Q: What does GGA-PBEsol give for Zr5CN4 (R-3m) (at 2 gigapascals)?
A: The mean atomic volume is 12 Å³/atom.

Q: What does SevenNet-0 (machine-learned potential) give for FeNi2O4 (Fd-3m) (-1.5% biaxial strain in the (001) plane)?
A: The mean atomic volume is 10 Å³/atom.

Q: What does PET-OMAD-S (machine-learned potential) give for InGa2AlAs4 (R3m)?
A: The mean atomic volume is 24 Å³/atom.

Q: What does WC give for BAlAsSb (R3m)?
A: The mean atomic volume is 21 Å³/atom.

Q: What does rev-vdW-DF2 give for perovskite-type RbNbO3 (Amm2) (uniaxial [001] strain of +1.2%)?
A: The mean atomic volume is 14 Å³/atom.
In experiments on unstrained RbNbO3 (Amm2), the volume is 13.63 Å³/atom (300 K, diffraction).

Task: estimate the LDA result for ordered Ga0.5Al0.5P0.5Sb0.5 (P3m1).
Answer: mean atomic volume 24 Å³/atom

Q: What does EAM (force field) give for PtNi2 (P-3m1)?
A: The mean atomic volume is 12 Å³/atom.

Q: What does PET-OMAD-S (machine-learned potential) give for HfSiC2 (P3m1)?
A: The mean atomic volume is 13 Å³/atom.